DFT results

crystal & symmetry & system & theory & result & experiment \\
\hline
strontium stannate (SrSnO$_{3}$) & No. 74 & - & GGA-PBE & volume 13.7 Å³ per atom & SrSnO3 (Pnma): volume = 13.13 Å³/atom (diffraction) \\
ordered W$_{0.25}$Mo$_{0.75}$O$_{3}$ & No. 6 & uniaxial strain ∥ [100]: +0.75% & rVV10 & longest distance from Mo to its first shell of neighbours 2.196 Å; mean transverse strain -0.229 % & - \\
Ta2AsP & Imm2 & - & GGA-PBE & density of states within about 0.2 eV of the Fermi level 0.141 states/eV per atom & - \\
HfSeTe & - & two-dimensional structure, cell parameters taken from MoSeTe & HSE03 & computed band gap 0.00 eV & - \\
ZnSnCSe & I212121 & - & PBEsol+U & volume 18.8 Å³ per atom & - \\
CdZn3S4 & Pm & - & GGA-PBEsol & volume 20.5 Å³ per atom & - \\
Cd$_{2}$AsCl & No. 160 & - & GGA-PBEsol & lattice constant a 4.403 Å; lattice constant c 20.42 Å; density 4.871 g/cm³; mean distance to the nearest neighbour 2.594 Å; shortest distance from As to its first shell of neighbours 2.530 Å; longest distance from As to its first shell of neighbours 2.552 Å & - \\
Al$_{3}$In$_{2}$Sc$_{2}$N$_{7}$ & No. 8 & - & GGA-PBEsol & volume 10.5 Å³ per atom & - \\